Task: estimate the OFR2 result for ZnMgO2 (I4_1/amd, #141).
Answer: average volume per atom 9.5 Å^3/atom

Q: What does r²SCAN give for K5AuI3Br (Cm)?
A: The ρ is 3.422 g/cm^3, the average nearest-neighbour interatomic distance is 3.403 Å, the lattice parameter a is 16.24 Å, the b-axis length is 4.893 Å, the unit-cell parameter c is 11.97 Å and the β (conventional cell) is 119.5 °.

Q: What does PBEsol give for BaNiO3 (P63mc) (+2% biaxial strain in the (0001) plane) (remark: doubtful)?
A: The ε_s is 25.4.

Task: estimate the rVV10 result for InS (R-3m, #166).
Answer: average volume per atom 27.5 Å^3/atom
When InS (Pnnm) is measured, the volume is 23.29 Å³/atom (diffraction).

Q: What does HSE06 give for Ti2Se (P6_3/mmc, #194) (biaxial ε_∥ = -1.2%, (0001) plane)?
A: The computed E_g is 0.00 eV.

Task: estimate the PBEsol result for Ba2LaRuO6 (R-3) (+2% uniaxial strain along [11-20]) (remark: not the ground state).
Answer: average volume per atom 15.4 Å^3/atom
As measured, unstrained Ba2LaRuO6 (P-1) has a volume of 15.59 Å³/atom (diffraction).

Task: estimate the LDA result for ZnPtSi (F-43m, #216).
Answer: average volume per atom 15.8 Å^3/atom

Task: estimate the HSE06 result for InSc4N5 (I4/m, #87).
Answer: computed smallest valence-to-conduction band gap at the same k-point 2.529 eV